Computed values

Calculations on TlInCl4Br2 (P1) with rVV10 yield a GH of 7.24 GPa, a polycrystalline Young's modulus (Hill) of 18.71 GPa, a largest normal-mode wavenumber at the simulation cell's Brillouin-zone center of 242.2 1/cm, an alloy formation enthalpy from the Cm parent compounds TlCl2Br and InCl2Br of 0.207 meV atom⁻¹ and a Poisson's ratio νH in the Hill approximation of 0.293.
With PET-MAD-S 1.6 (machine-learned potential), we obtain for ordered Ta0.25Nb0.75Pd2 (C2/m) a GH of 69.03 GPa, a polycrystalline Young's modulus (Hill) of 184.7 GPa, a largest normal-mode wavenumber at the simulation cell's Brillouin-zone center of 242.6 1/cm, an alloy formation enthalpy from the Immm parent compounds TaPd2 and NbPd2 of -0.268 meV atom⁻¹, a Poisson's ratio νH in the Hill approximation of 0.338 and a longitudinal acoustic velocity (polycrystalline average) of 4.919 km/s.
With GGA-PBEsol, we obtain for RaSrMgMoO6 (F-43m) a GH of 77.29 GPa, a polycrystalline Young's modulus (Hill) of 194.3 GPa, an elastic stiffness constant C11 of 222.8 GPa, an elastic stiffness constant C12 of 88.60 GPa and an elastic stiffness constant C44 of 84.95 GPa.
Calculations on NaGaSiO4 (I-4) with PET-OMAD-S (machine-learned potential) yield a GH of 25.65 GPa, a polycrystalline Young's modulus (Hill) of 65.81 GPa, an elastic stiffness constant C11 of 92.27 GPa, an elastic stiffness constant C12 of 31.09 GPa, an elastic stiffness constant C13 of 40.42 GPa and an elastic stiffness constant C33 of 56.10 GPa.
With PET-MAD-S 1.6 (machine-learned potential), we obtain for Sc2MgZn (P4/mmm) a GH of 36.44 GPa, a polycrystalline Young's modulus (Hill) of 91.16 GPa, an elastic stiffness constant C11 of 93.66 GPa, an elastic stiffness constant C12 of 46.98 GPa, an elastic stiffness constant C13 of 48.33 GPa and an elastic stiffness constant C33 of 76.80 GPa.
Calculations on VFePtPd intermetallic (I-4m2) with PET-OMat-S (machine-learned potential) yield a GH of 74.61 GPa, a polycrystalline Young's modulus (Hill) of 191.3 GPa, an elastic stiffness constant C11 of 204.3 GPa, an elastic stiffness constant C12 of 144.0 GPa, an elastic stiffness constant C13 of 105.0 GPa and an elastic stiffness constant C33 of 203.0 GPa.
With GGA-PBEsol, we obtain for CuTlSe2 (P-4m2) a GH of 18.37 GPa, a polycrystalline Young's modulus (Hill) of 49.66 GPa, an elastic stiffness constant C11 of 85.31 GPa, an elastic stiffness constant C12 of 33.72 GPa, an elastic stiffness constant C13 of 48.54 GPa and an elastic stiffness constant C33 of 69.52 GPa.
Calculations on beta-Ga2O3 (C2/m) with GGA-PBEsol yield a GH of 72.68 GPa, a polycrystalline Young's modulus (Hill) of 190.7 GPa, a Poisson's ratio νH in the Hill approximation of 0.312, a longitudinal acoustic velocity (polycrystalline average) of 6.726 km/s, a speed of sound (shear waves, polycrystal) of 3.514 km/s and a θD from elastic constants of 533.2 K. In experiments on Ga2O3 (C2/m), the shear modulus is 88 GPa (β, Voigt average from measured single-crystal stiffnesses), the Young's modulus is 261 GPa (β, single crystal, nanomechanical resonators), the Poisson's ratio is 0.295 (β, Voigt average from measured single-crystal stiffnesses) and the Debye temperature is 562 K (single crystal, from elastic constants measured by resonant ultrasound spectroscopy).
With PET-OMat-S (machine-learned potential), we obtain for ordered In0.6Ga0.2Al0.2P (Cm) a GH of 36.89 GPa, a polycrystalline Young's modulus (Hill) of 93.27 GPa, a Poisson's ratio νH in the Hill approximation of 0.264, an empirical-model Hv of 5.570 GPa, a longitudinal acoustic velocity (polycrystalline average) of 5.284 km/s and a speed of sound (shear waves, polycrystal) of 2.992 km/s.
With MACE-MPA-0 (machine-learned potential), we obtain for ordered Mg0.2Cd0.2Zn0.6S0.2Se0.8 (Cm) a GH of 21.03 GPa, a polycrystalline Young's modulus (Hill) of 55.51 GPa, a largest normal-mode wavenumber at the simulation cell's Brillouin-zone center of 293.6 1/cm, an alloy formation enthalpy from the Cm parent compounds Mg2Zn3SSe4 and Cd2Zn3SSe4 of 5.101 meV atom⁻¹, a Poisson's ratio νH in the Hill approximation of 0.320 and a longitudinal acoustic velocity (polycrystalline average) of 4.179 km/s.
With EAM (force field), we obtain for CuPtAg4 intermetallic (C2/m) a GH of 43.70 GPa, a polycrystalline Young's modulus (Hill) of 118.5 GPa, a Poisson's ratio νH in the Hill approximation of 0.356, a longitudinal acoustic velocity (polycrystalline average) of 3.991 km/s, a speed of sound (shear waves, polycrystal) of 1.885 km/s and a θD from elastic constants of 253.1 K.
Calculations on Sn3Si4Ge2C3 (Cm) with SevenNet-l3i5 (machine-learned potential) yield a GH of 33.47 GPa, a polycrystalline Young's modulus (Hill) of 88.80 GPa, a largest normal-mode wavenumber at the simulation cell's Brillouin-zone center of 759.7 1/cm, an alloy formation enthalpy from the R3m parent compounds SnGe2C and SnSi2C of 55.65 meV atom⁻¹, a Poisson's ratio νH in the Hill approximation of 0.327 and an empirical-model Hv of 5.054 GPa.